Calculated properties

With GGA-PBE, we obtain for tetragonal CoNiAl2(110) surface (P4/mmm) (6.1 Å thick) a workfunction of 4.78 eV.
With GGA-PBE, we obtain for tetragonal LaNi2Ge2(100) surface (I4/mmm) (8.3 Å thick) a workfunction of 3.87 eV.
With DFT-LDA, we obtain for a sheet of FeSe (remark: doubtful) a workfunction of 4.57 eV.
Calculations on rhombohedral ordered Hf0.5Zr0.5C(10-10) surface (R-3m) (5.7 Å thick) with GGA-PBEsol yield a workfunction of 3.96 eV.
With revPBE, we obtain for tetragonal AgCuIn4(100) surface (I422) (13.5 Å thick) a workfunction of 3.68 eV.
Calculations on tetragonal Pt3In5Ga(100) surface (I-4m2) (6.8 Å thick) with AM05 yield a workfunction of 4.13 eV.
With DFT-LDA, we obtain for an isolated sheet of 2H-TaS2 (3L) a workfunction of 6.20 eV. Experiment gives TaS2 (P63/mmc) a work function of 5.6 eV.
With DFT-LDA, we obtain for hexagonal TiMoSi2(010) surface (P-6m2) (4.4 Å thick) a workfunction of 3.94 eV.